Computed values

## GaAlO3 (space group Cm)
PBE0@PBE results
calculated smallest direct gap: 5.630 eV
expt.: GaAlO3 (alloy, R-3c): band gap = 6.45 eV (film, XPS energy-loss onset)

## Zn6WTeN8 (space group Pm)
HSE06@PBE results
calculated smallest direct gap: 2.702 eV

## GaAlAsSb (space group P3m1), lattice parameters set to GaAlPSb values
PBE results
calculated smallest direct gap: 0.351 eV

## K2TaNbO6 (space group P4/mmm)
PBE results
calculated smallest direct gap: 2.045 eV

## Pb2HfTiO6 (space group R3m)
HSE06 results
calculated smallest direct gap: 4.232 eV

## HgBe3S2Se2 (space group Pmm2), ε_biax = +2% in the (010) plane
LDA results
calculated smallest direct gap: 1.525 eV

## La2LuInO6 (space group R3)
mBJ results
calculated smallest direct gap: 4.770 eV

## Sr4Sb2O (space group I4/mmm), lattice parameters set to Sr4As2O values
revPBE results
calculated smallest direct gap: 1.048 eV

## Ga5PAs4 (space group I-4)
GW (G0W0@PBE) results
calculated smallest direct gap: 1.198 eV
expt.: Ga5PAs4 (alloy, F-43m): band gap = 1.62 eV (300 K)

## rutile germanium oxide (space group P42/mnm), ε_biax = -2% in the (001) plane
HSE06@PBE results
calculated smallest direct gap: 3.566 eV
expt.: unstrained GeO2 (rutile, P42/mnm): band gap = 4.68 eV (10 K, optical absorption)

## CsPbI3 (space group P4/mbm), -1.5% biaxial strain in the (001) plane
vdW-DF2 results
calculated smallest direct gap: 1.601 eV

## TiO2 (titania) (space group Pca21), external pressure of 7.5 GPa
HSE06 results
calculated smallest direct gap: 3.798 eV
expt.: TiO2 (anatase, I41/amd) at ambient pressure: smallest direct gap = 3.98 eV (experiment quoted from earlier work)

## MgBi2SnO6 (space group Cm), external pressure of 7.5 GPa
PBE results
calculated smallest direct gap: 2.996 eV

## AlIn3As4 (space group P-43m)
PBEsol results
remark: doubtful: the gap is so narrow that the bands may be crossed or inverted
calculated smallest direct gap: 0.029 eV

## wurtzite AlAs (space group P63mc)
GW (G0W0@PBE) results
calculated smallest direct gap: 2.458 eV
expt.: AlAs (F-43m): smallest direct gap = 3.02 eV (at room temperature)

## In2GaAl3P6 (space group P-4m2), ε_biax = -3% in the (110) plane
HSE06@PBE results
calculated smallest direct gap: 2.100 eV

## Bi2Al4O9 (space group Pbam), -2% biaxial strain in the (001) plane
PBE0@PBE results
calculated smallest direct gap: 4.580 eV

## LiSrIn3P4 (space group P-43m)
PBE results
calculated smallest direct gap: 0.492 eV

## MgZnSe2 (space group R-3m), at 1 GPa
HSE06@PBE results
calculated smallest direct gap: 1.482 eV

## PbBr2 (lead dibromide) (space group P63mc)
PBE0 results
calculated smallest direct gap: 4.082 eV
expt.: PbBr2 (Pnma): optical gap = 3.97 eV (8 K, polarized reflectance)

## Mg3ZnO4 (space group C2/m), ε_biax = +1.5% in the (001) plane
GW (G0W0@PBE) results
calculated smallest direct gap: 5.269 eV

## Zr3N4 (trizirconium tetranitride) (space group Fd-3m)
HSE06@PBE results
calculated smallest direct gap: 1.900 eV
expt.: Zr3N4 (cubic (c-Zr3N4), I-43d): band gap = 1.6 eV

## B1 lithium hydride, ε_[111] = -0.8%, uniaxial
WC results
calculated smallest direct gap: 2.805 eV

## Sr2TiSnO6 (space group I4/m), external pressure of 6 GPa
PBEsol results
calculated smallest direct gap: 3.080 eV

## Cd2SSe (space group P3m1)
PBE results
calculated smallest direct gap: 0.784 eV

## ZrSiO4 (space group P63mc)
HSE06@PBE results
calculated smallest direct gap: 6.488 eV

## Na2TeO3 (disodium tellurite) (space group Pma2), ε_[100] = +1.5%, uniaxial
RPBE results
calculated smallest direct gap: 3.244 eV

## cubic barium tin oxide
AM05 results
calculated smallest direct gap: 0.695 eV
expt.: smallest direct gap = 3.1 eV (cubic perovskite, single crystal, optical transmission)

## layered lithium cobaltate
GW (G0W0@PBEsol) results
calculated smallest direct gap: 1.721 eV

## W2MoO6 (space group P3m1)
HSE06@PBE results
calculated smallest direct gap: 1.976 eV

## Pb2MgS2Se (space group P3m1)
revPBE results
calculated smallest direct gap: 0.877 eV

## Ba2AgO6I (space group Fm-3m), external pressure of 9 GPa
HSE06 results
calculated smallest direct gap: 0.914 eV